Calculated properties

crystal	space group	system	experiment	theory	result
Al2PSb	P4/mmm	at 6 GPa	-	PET-OMAD-S (machine-learned potential)	volume 18 Å³ per atom
FeB-type HfSi	-	under biaxial strain of -3% in the (001) plane, other dimensions fixed	-	GGA-PBE	density of states within about 0.2 eV of the Fermi level 0.236 states/eV per atom; energy relative to the unstrained cell 38.19 meV/atom; mean in-plane stress, positive in tension -12.73 GPa
hexagonal Gd2O3	-	-	Gd2O3 (Ia-3): volume 15.70 Å³/atom (diffraction)	r²SCAN	volume 14 Å³ per atom
InAlAsSb	No. 160	-	-	PET-OMAD-S (machine-learned potential)	formation energy -0.2 eV per atom